* NiAs-type PtBi: SevenNet-0 (machine-learned potential) average volume per atom 23.7 Å3/atom; vs lab value: volume = 22.13 Å³/atom (diffraction)
* ordered Hf0.5Zr0.5STe0.75Se0.25, sheet: GGA-PBEsol work function Φ 5.12 eV
* orthorhombic TaNi3(100) slab (space group Pmmn), 8.5 Å thick layer: DFT-LDA electronic DOS in a window of about ±0.2 eV centered on the Fermi energy 0.709 states/eV per atom
* RuCoNiSi6 (space group Imm2), (100) surface, 3.8 Å film: GGA-PBE work function Φ 4.69 eV
* monoclinic HfSSe (space group P2/m), sheet, thickness 1 layer: rev-vdW-DF2 CBM effective mass 0.32 m₀
* rhombohedral Mn2SbPSe6 (space group R3), sheet, thickness 1 layer: r2SCAN+rVV10 (remark: doubtful) work function Φ 4.94 eV
* Ga13C2, (0001) film, about 12 Å thick: GGA-PBEsol electronic DOS in a window of about ±0.2 eV centered on the Fermi energy 0.243 states/eV per atom
* hexagonal Sc4CdPb(11-20) slab (space group P-6m2), 10.0 Å thick layer: GGA-PBE electronic DOS in a window of about ±0.2 eV centered on the Fermi energy 1.386 states/eV per atom
* CsCl-type CoAl, neutral Al_{Co} defect, 32-atom host supercell: GGA-PBE (remark: doubtful) net spin magnetization integrated over the cell 0.890 μ_B
* rhombohedral ordered Sn0.25Si0.25Ge0.5(11-20) slab (space group R3m), H-terminated 4.1 Å slab: GGA-PBE IP 4.93 eV
* orthorhombic TiCoSi(001) slab (space group Pnma), 6.9 Å thick layer: GGA-PBE work function Φ 3.82 eV
* monoclinic SnPtS2Se2 (space group C2/m), sheet, thickness 1 layer: PBE+D3(BJ) mean NN distance 2.480 Å, out-of-plane distance between the outermost atoms 3.145 Å, unit-cell edge length a 3.678 Å, b 6.345 Å
* monoclinic Ta2CrWN4 (space group Pm): GGA-PBEsol average volume per atom 10.0 Å3/atom
* monoclinic YNbO4 (space group P21): GGA-PBE hole effective mass m_h* harmonically averaged over directions 1.747 m₀
* alpha-SnO (space group P4/nmm), sheet, 1 layer: GGA-PBEsol IP 5.47 eV; vs lab value: SnO (P4/nmm): ionisation energy = 4.65 eV (film, p-type, measured in air, photoelectron spectroscopy in air)
* rhombohedral ordered Cd0.5Zn0.5Te(11-20) slab (space group R3m), 8.9 Å thick layer: GGA-PBEsol mean NN distance 2.644 Å, film thickness measured between the outermost atomic centers 7.460 Å, min. internuclear distance 2.583 Å
* orthorhombic TaVP2(010) slab (space group Imm2), 4.9 Å thick layer: r²SCAN (remark: doubtful: it includes the strain energy of another functional's geometry) surface energy 2.85 J m⁻²
* monoclinic Li3Ga2AlO6 (space group C2/m): GGA-PBEsol average volume per atom 8.6 Å3/atom
* spinel Na2WO4, Nb_{W} defect, 1 in every 4 substituted: GGA-PBE net spin magnetization integrated over the cell 0.996 μ_B, highest spin magnetic moment among all atomic sites 0.184 μ_B
* ordered BiSbTe0.5Se2.5, sheet: r²SCAN (remark: doubtful) IP 5.78 eV
* AgCuSn (space group I4/mmm): r²SCAN electronic DOS in a window of about ±0.2 eV centered on the Fermi energy 0.305 states/eV per atom, arithmetic mean of the Voigt and Reuss shear moduli 17.29 GPa, isotropic Young's modulus in the Voigt–Reuss–Hill (VRH) scheme 48.27 GPa, C11 110.0 GPa, C12 39.90 GPa, C13 69.45 GPa
* tetragonal LaCu2Si2(100) slab (space group I4/mmm), 4.2 Å thick layer: r²SCAN electronic DOS in a window of about ±0.2 eV centered on the Fermi energy 0.382 states/eV per atom
* trigonal CsTlTiF6 (space group P3m1): PET-MAD-S 1.6 (machine-learned potential) ΔH_f -3.30 eV per atom
* tetragonal SrTiO3 (space group P4/mbm): GGA-PBEsol arithmetic mean of the Voigt and Reuss shear moduli 117.3 GPa, isotropic Young's modulus in the Voigt–Reuss–Hill (VRH) scheme 290.5 GPa, C11 339.8 GPa, C12 111.2 GPa, C13 104.1 GPa, C33 347.9 GPa; vs lab value: SrTiO3 (Pm-3m): Young's modulus = 267 GPa; SrTiO3 (perovskite, cubic, Pm-3m): shear modulus = 116.78 GPa (298 K, Hill average of single-crystal constants, ultrasonic pulse)
* monoclinic HfNbS4 (space group P2/m), sheet, 4 ML: rev-vdW-DF2 (remark: doubtful) electronic DOS in a window of about ±0.2 eV centered on the Fermi energy 0.425 states/eV per atom
* orthorhombic GeTe (space group Pnma): GGA-PBEsol computed band gap E_g 0.51 eV; vs lab value: GeTe (distorted rock salt, R3m): band gap = 0.6 eV
* LiH2OBr (space group Cmcm), neutral Li vacancy (2-fold site), 40-atom cell: WC (remark: doubtful: the moment doesn't fit the electron count, so bands are partly filled on this k-mesh) net spin magnetization integrated over the cell 0.861 μ_B, highest spin magnetic moment among all atomic sites 0.121 μ_B
* CsRbAg2F6 (space group I422): r²SCAN computed band gap E_g 0.00 eV
* BiInSe3, neutral V_{Se} defect (next to 1 Bi and 2 In) in a sheet, 20-atom host supercell: GGA-PBE (remark: doubtful) net spin magnetization integrated over the cell 0.222 μ_B, highest spin magnetic moment among all atomic sites 0.077 μ_B
* Mn3Ir, (0001) film, about 8 Å thick, with Al for the outermost Mn: GGA-PBE electronic DOS in a window of about ±0.2 eV centered on the Fermi energy 0.965 states/eV per atom
* TaSn2S3Se3, neutral Se vacancy (site 1 of 3) in a sheet, 27-atom cell: GGA-PBE out-of-plane distance between the outermost atoms 3.537 Å, mean radial shift ⟨Δr⟩ of the defect's first neighbours (negative if inward) 0.051 Å, largest host-atom relaxation distance 0.663 Å
* YTaCl8 (space group P2): PBE+D3(BJ) average volume per atom 27.9 Å3/atom